orthorhombic Zn3Sn2CuO6 (Pmm2), under 6 GPa by PBE+D3(BJ) => density of states within about 0.4 eV of the Fermi level 0.176 states/eV per atom
AuIn2 (I4/mmm) by PBE => density 9.915 g/cm³, mean distance to the nearest neighbour 3.031 Å, lattice constant a 3.350 Å, lattice constant c 12.73 Å, mean distance from the Au site to its 12 nearest neighbours 3.137 Å; vs experiment: AuIn2 (Fm-3m): density = 10.3 g/cm³
tetragonal Fe2ZnSr3O6 (P4/mmm) by PET-OMat-S (machine-learned potential) => lowest optical phonon at the zone centre (negative if imaginary) -50.64 cm⁻¹
hafnon (HfSiO4), +3.6% axial strain in the [100] direction by PBE => energy relative to the unstrained cell 13.91 meV/atom, uniaxial stress, positive in tension 10.61 GPa
cubic Na4BrCl3 (Pm-3m), (001)-plane biaxial strain: +4.5% by revPBE+D3(BJ) => energy relative to the unstrained cell 17.21 meV/atom, mean in-plane stress, positive in tension 2.358 GPa
Ba2FeNbO6 (P4/mmm), +1.5% biaxial strain in the (001) plane, other dimensions held by PBEsol => net magnetic moment 0.42 μB/atom
orthorhombic CoAlRuTa (Pmmm) by PET-OMat-S (machine-learned potential) => lowest optical phonon at the zone centre (negative if imaginary) 136.9 cm⁻¹
orthorhombic Na2O (Pnma) by HSE06@PBE => calculated smallest direct gap 3.289 eV
NiAs-type AlAs (P63/mmc), at 4 GPa by PBEsol (remark: doubtful) => mean Fermi velocity 6.661 10⁵ m/s
cubic Co5N8 (F-43m) by r2SCAN => density of states within about 0.4 eV of the Fermi level 0.518 states/eV per atom, spin polarisation near the Fermi level 4.58 %, largest spin moment on one atom 0.323 μB
NaAgSe (P4/nmm) by PBE (remark: doubtful: the pseudopotential, basis or grid may have caused an error) => lowest optical phonon at the zone centre (negative if imaginary) 53.02 cm⁻¹
CuGeSSe (Pm) by LDA => calculated band gap 0.00 eV
Sn4S5Te3 (Cm) by PET-OMat-S (machine-learned potential) => lowest optical phonon at the zone centre (negative if imaginary) 51.06 cm⁻¹
trigonal PdMnSbBi (P3m1), (0001)-plane biaxial strain: -1.5% by PBEsol => density of states within about 0.4 eV of the Fermi level 0.614 states/eV per atom, largest spin moment on one atom 3.274 μB, energy relative to the unstrained cell 2.344 meV/atom, mean in-plane stress, positive in tension -1.159 GPa
hexagonal Ag5Eu (P6/mmm), (0001)-plane biaxial strain: -1% by PET-OMat-S (machine-learned potential) => volume 21.6 Å³/atom; vs experiment: unstrained Ag5Eu (P6/mmm): volume = 21.17 Å³/atom (diffraction)
L10 FeNi by PBE => net magnetic moment 1.61 μB/atom; vs experiment: Fe0.5Ni0.5 (alloy, Fm-3m): saturation moment per atom = 1.69 μB (experimental value quoted from Swartzendruber et al.)
trigonal GaBNAs (P3m1) by rev-vdW-DF2 => lattice constant a 2.655 Å, lattice constant c 9.322 Å, density 4.946 g/cm³, mean distance to the nearest neighbour 2.094 Å, shortest distance from Ga to its first shell of neighbours 2.655 Å, longest distance from Ga to its first shell of neighbours 2.906 Å
cubic FeHfLaKO6 (F-43m) by MACE-MPA-0 (machine-learned potential) => volume 12.8 Å³/atom
Cs2PbCdBr6 (Pmm2) by LDA (remark: without LO-TO splitting) => highest zone-center phonon frequency 187 cm-1
orthorhombic ZnMgO2 (Pmn2_1) by rigid-ion Morse (force field) => lowest optical phonon at the zone centre (negative if imaginary) 109.0 cm⁻¹
tetragonal PdCoFe2 (I4/mmm) by PET-OMat-S (machine-learned potential) => formation energy 0.03 eV/atom
orthorhombic VNb2WO8 (Pmmm) by PBE => density of states within about 0.4 eV of the Fermi level 0.495 states/eV per atom, spin polarisation near the Fermi level 34.28 %, largest spin moment on one atom 1.648 μB
FeSi (P213), on the lattice of OsSi by revPBE => density of states within about 0.2 eV of the Fermi level 0.917 states/eV per atom, spin polarisation near the Fermi level -73.83 %, largest spin moment on one atom 1.257 μB
Heusler MnCo2Si by PET-OMat-S (machine-learned potential) => formation energy -0.45 eV/atom; vs experiment: formation enthalpy = -169 kJ/mol (at 298 K, by direct synthesis calorimetry)